Computed values

Formula  Space group  Case  Theory  Result  observed
TaIr2  Cmmm  -  r2SCAN meta-GGA  lattice constant a 3.932 Å; lattice constant b 12.06 Å; lattice constant c 3.869 Å; density 20.47 g/cm³; mean distance to the nearest neighbour 2.726 Å; shortest distance between two atoms 2.703 Å  -
Ti3SnO8  P2  N at the O position (NO) (site 2 of 4), 1-in-32 replacement  r2SCAN meta-GGA  lattice constant a 4.603 Å; lattice constant b 5.595 Å; lattice constant c 4.985 Å; mean distance from the doped site to its 3 nearest neighbours 2.033 Å; change in volume per atom 0.474 %  -
Zr3Co8In  P3m1  Fe substituting for Co (site 2 of 4), 1 in 24  r2SCAN meta-GGA  lattice constant a 4.910 Å; lattice constant c 8.041 Å; mean distance from the doped site to its 6 nearest neighbours 2.492 Å; change in volume per atom 0.326 %  -
Ba2In2O5  Pmm2  -  r2SCAN meta-GGA  lattice constant a 4.120 Å; lattice constant b 8.627 Å; lattice constant c 4.252 Å  -
HfIr3B4  P63/m  -  r2SCAN meta-GGA  lattice constant a 7.581 Å; lattice constant c 3.507 Å  a = 7.548, c = 3.487 Å
alpha-PbO2-type SnO2  -  Au at the Sn position (AuSn), doped with 12.5% gold  HSE06 hybrid DFT  lattice constant a 4.698 Å; lattice constant b 5.698 Å; lattice constant c 5.287 Å; mean distance from the doped site to its 6 nearest neighbours 2.075 Å; change in volume per atom -0.033 %  -
Ca2MgAg4Al3  P-4m2  Mn substituting for Mg, 1 in 4  r2SCAN meta-GGA  lattice constant a 4.387 Å; lattice constant c 11.03 Å; mean distance from the doped site to its 4 nearest neighbours 2.688 Å; change in volume per atom -0.558 %  -
L12 PtCu3  -  -  r2SCAN meta-GGA  lattice constant a 3.683 Å  a = 3.682 Å (ordered Cu3Au type)
Zn4S2SeTe  P3m1  -  r2SCAN meta-GGA  lattice constant a 3.986 Å; lattice constant c 26.19 Å  -
Li4Pt3Si  R32  Al substituting for Si, 1 in 4  r2SCAN meta-GGA  lattice constant a 6.936 Å; lattice constant c 16.36 Å; mean distance from the doped site to its 10 nearest neighbours 2.597 Å; change in volume per atom 0.635 %  -
TiSn3S2Se6  P3m1  Al at the Ti position (AlTi), 1-in-4 replacement  r2SCAN+D3(BJ)  lattice constant a 3.731 Å; lattice constant c 24.24 Å; mean distance from the doped site to its 6 nearest neighbours 2.574 Å; change in volume per atom -0.321 %  -
CsNaPo  P4/nmm  -  HSE06 hybrid DFT  lattice constant a 5.454 Å; lattice constant c 8.795 Å; density 4.632 g/cm³; mean distance to the nearest neighbour 3.510 Å; shortest distance between two atoms 3.256 Å  -
Cu3AsS4  P-43m  In substituting for Cu, 1 in 12  r2SCAN meta-GGA  lattice constant a 5.332 Å; mean distance from the doped site to its 4 nearest neighbours 2.468 Å; change in volume per atom 4.191 %  -
Mg2Zn3S4Se  Cm  -  HSE06 hybrid DFT  lattice constant a 20.51 Å; lattice constant b 3.941 Å; lattice constant c 5.571 Å  -
Hf15Te10Br2  Cm  middle pair  r2SCAN meta-GGA  lattice constant a 15.16 Å; lattice constant b 11.15 Å; lattice constant c 10.72 Å; shortest distance between the two Br atoms 4.341 Å  -
Li2NiO3  C2/m  -  HSE06 hybrid DFT  lattice constant a 4.820 Å; lattice constant b 8.340 Å; lattice constant c 4.945 Å  a = 4.91, b = 8.464, c = 4.978 Å (powder, joint synchrotron X-ray and neutron Rietveld refinement, on the paper's own axes)